DFT results

According to r2SCAN+D4, orthorhombic GeS (space group Pnma) has a net moment of 0.00 μB per atom. At the DFT-PBE level, Ba₃P₂ (barium phosphide) (space group Immm) shows a density of 3.52 g/cm³, an energy above competing phases of 81 meV/atom, a cohesive energy of 3.48 eV/atom and a states at Fermi level of 0.02 per eV per atom. Experiment gives GdBO3 (P63/mmc) a volume of 12.60 Å³/atom (diffraction). According to DFT (r2SCAN), GdBO3 (space group Pm-3m) has a volume of 8.5 Å³ per atom. At the DFT (r2SCAN) level, Rb₄Au₃Sb₂ (rubidium gold antimonide) (space group P3̄m1) shows a density of 5.77 g/cm³ and a cohesive energy of 2.50 eV/atom. At the DFT-PBE level, F₃HLi₂ (space group P6̄m2) shows a calculated band gap of 7.73 eV. According to DFT-PBE, RbCaSb (rubidium calcium antimonide) (space group P4/nmm) has a density of 3.28 g/cm³, an energy above competing phases of -97 meV/atom and a cohesive energy of 2.61 eV/atom. At the DFT (r2SCAN) level, CeCo3B2 (space group P6/mmm) shows a net moment of 0.00 μB per atom. At the r2SCAN+rVV10 level, CoO(OH)·H2O (space group P1) (no spin) shows a volume of 6.9 Å³ per atom. According to DFT (r2SCAN), FeRhAs (iron rhodium arsenide) (space group Pnma) has a largest atomic moment of 2.47 μB, a magnetisation of 0.00 T, a size of the spin polarisation at Fermi level of 0.0 % and a lead of parallel spins over the best other order of -20.1 meV per magnetic atom. According to DFT (r2SCAN), Mg₂Na₂O₆Te (space group C222₁) has an energy of formation of -2.11 eV per atom. According to DFT (r2SCAN), KNaCrO₄ (potassium sodium chromium oxide) (space group P3m1) (remark: the crystal is unstable) has an energy to give off O2 of 3.19 eV per molecule. At the DFT (r2SCAN) level, Li₃UO₄ (lithium uranium oxide) (space group I4/mmm) shows a net moment of 0.00 μB per atom. At the r2SCAN+rVV10 level, UMoO₅ (uranium molybdenum oxide) (space group P222₁) shows a net moment of 0.00 μB per atom. According to r2SCAN+U, SrNiOsO₆ (strontium nickel osmium oxide) (space group P312) has a volume of 13.6 Å³ per atom. According to hybrid DFT (HSE06), KAuBr2 (space group Pnma) has a calculated least direct gap of 4.22 eV. According to r2SCAN+U, NaTi₂O₄ (sodium titanium oxide) (space group P2₁/m) has a density of 3.48 g/cm³ and an energy above competing phases of 48 meV/atom. According to DFT (r2SCAN), Zn₂W₃O₈ (zinc tungsten oxide) (space group R3m) has a bulk modulus of 160 GPa. At the DFT-PBEsol level, BaAgO₂ (barium silver oxide) (space group P4/mmm) shows a density of 7.07 g/cm³ and a states at Fermi level of 0.15 per eV per atom. At the a Pourbaix diagram (r2SCAN+rVV10, with tabulated energies of ions and oxides) level, PbThF6 (space group Pc) (pH: 7) shows a driving force to decompose in water at pH 7 and 0.6 V of 0.14 eV per atom, a share of its atoms other than O and H that dissolve or leave as gas at pH 7 and 0.6 V of 88 % and a volume of the solids with oxygen that it turns into at pH 7 and 0.6 V, over its own of 0.4. According to r2SCAN+rVV10, Fr4SnTe2Se (space group Cm) has a net moment of 0.00 μB per atom. According to DFT (r2SCAN), LaFe₄B₄ (lanthanum iron boride) (space group P4₂/n) has a density of 6.78 g/cm³, an energy above competing phases of 100 meV/atom, a cohesive energy of 5.51 eV/atom and a states at Fermi level of 0.55 per eV per atom. According to r2SCAN+rVV10, Br₂FeRbSe (space group Pbcm) has a largest atomic moment of 3.51 μB, a magnetisation of 0.00 T and a lead of parallel spins over the best other order of -345 meV per magnetic atom. At the r2SCAN+rVV10 level, Pt₂ThSe₄ (platinum thorium selenide) (space group I4₁/a) shows a volume of 22.9 Å³ per atom. At the DFT-PBE level, ordered Cs₀.₅K₀.₅ (space group Fm3̄m) shows a volume of 104.5 Å³ per atom. According to HSEsol, Mg3CdS4 (space group Pm) has an energy of formation of -1.37 eV per atom. According to DD-r2SCANH with spin-orbit coupling, Ba2SrCl6 (space group P-62m) has a calculated band gap of 7.11 eV. At the HSEsol level, CsAuSb (cesium gold antimonide) (space group Cmcm) shows a calculated least direct gap of 1.78 eV and a density of 6.18 g/cm³. At the DFT (r2SCAN) level, ordered Hf₀.₅Zr₀.₅N (space group P4/mmm) shows a volume of 11.8 Å³ per atom. According to DFT-PBE, La₃Ir₇B₂ (lanthanum iridium boride) (space group R3̄m) has a net moment of 0.00 μB per atom. At the DFT (r2SCAN) level, Fe2HfN2 (space group P-3m1) shows a largest atomic moment of 3.07 μB, a magnetisation of 0.00 T, a size of the spin polarisation at Fermi level of 0.0 % and a lead of parallel spins over the best other order of -14.1 meV per magnetic atom. At the optB86b-vdW level, ordered TaTe₀.₅Se₁.₅ (space group P3m1) shows a calculated band gap of 0.00 eV. In the lab, KTaO3 (Pm-3m) shows a density of 7.022 g/cm³ (cubic perovskite, calculated from crystal structure). According to r2SCAN+rVV10, KTaO₃ (potassium tantalum oxide) (space group Pm3̄m) has a density of 7.05 g/cm³, an energy above competing phases of -100 meV/atom and a cohesive energy of 6.55 eV/atom.